Simulation summary

Formula  Space group  System  Theory  Remark  Result  measured
ordered Cd0.5Hg0.5Br2  P-4m2, No. 115  +1.5% (001) biaxial strain, out-of-plane dimension fixed  LDA  -  calculated direct band gap 1.519 eV  -
ordered Sn0.5Ge0.5Te  Cm, No. 8  under biaxial strain of +0.75% in the (001) plane  PBEsol  -  cell volume per atom 29 Å³ per atom  -
VGeSi  F222, No. 22  under biaxial strain of +1.6% in the (010) plane  revPBE  -  calculated VBM–CBM gap 0.0 eV  -
ordered CdSe0.25Te0.75  P3m1, No. 156  under biaxial strain of +2% in the (0001) plane  bond-order (force field)  -  cell volume per atom 33 Å³ per atom  -
La2Y2N3F3  Pm, No. 6  -  PBE  -  electron effective mass 0.59 m_0  -
cubic SrTiO3  Pm-3m  -1.2% uniaxial strain along [111]  LDA  -  low-frequency dielectric constant 588  unstrained SrTiO3 (Pm-3m): static permittivity 310 (300 K, at 10-1000 GHz)
ZnI2 (zinc(II) iodide)  -  two-dimensional crystal  vdW-DF-C09  without LO-TO splitting  maximum zone-center phonon frequency (no LO-TO splitting) 238 1/cm  -
Ge3C  P63mc, No. 186  -  RPBE  -  calculated VBM–CBM gap 0.0 eV  -
ScInN2  Pmn21  +2.4% uniaxial strain along [001], other dimensions held  r2SCAN+D3(BJ)  -  low-frequency dielectric constant 12  -
AgGaZr2O6  P4/mmm  -  MACE-MPA-0 (machine-learned potential)  without LO-TO splitting  maximum zone-center phonon frequency (no LO-TO splitting) 718 1/cm  -
cubic strontium zirconium trioxide  -  under biaxial strain of +3% in the (111) plane  MACE-MPA-0 (machine-learned potential)  -  cell volume per atom 15 Å³ per atom  unstrained SrZrO3 (Pnma): volume 13.79 Å³/atom (diffraction)
Na2Se (disodium selenide)  P63/mmc, No. 194  -  r2SCAN  -  Hill shear modulus 10.64 GPa; Hill Young's modulus EH 28.27 GPa; stiffness matrix element C11 51.04 GPa; stiffness matrix element C12 40.65 GPa; stiffness matrix element C13 13.58 GPa  -